Computed values

* spinel zinc gallate, under an applied pressure of 3 GPa: revPBE0 computed smallest direct gap 5.437 eV
* Mo1 N1 Zr2 in Immm, no. 71: PET-MAD-S 1.6 (machine-learned potential) formation energy -0.75 eV/atom
* AlZr2Ti in P4/mmm: PET-MAD-S 1.6 (machine-learned potential) (remark: without LO-TO splitting) highest zone-center phonon 272 cm-1
* LiCuGa2Se3S in P1: HSEsol computed band gap 2.35 eV
* α-tin in Fd-3m, no. 227, sheared by +4.5% between the [110] and [001] axes: HSE12s computed band gap 0.00 eV [experimental value: unstrained Sn (Fd-3m): band gap 0 eV (at an unstated temperature)]
* cadmium gallate in Fd-3m, no. 227, cell parameters taken from ZnGa<sub>2</sub>O<sub>4</sub>: HSE03 computed smallest direct gap 3.941 eV [experimental value: unstrained CdGa2O4 (Fd-3m): band gap 3.5 eV (powder, diffuse reflectance)]
* Be3 Cu5 S6 Se2 in P3m1, no. 156: DFT (PBEsol) volume 16.4 Å³/atom
* In3 Ir2 in P-3m1, no. 164: HSE06 hybrid DFT volume 19.3 Å³/atom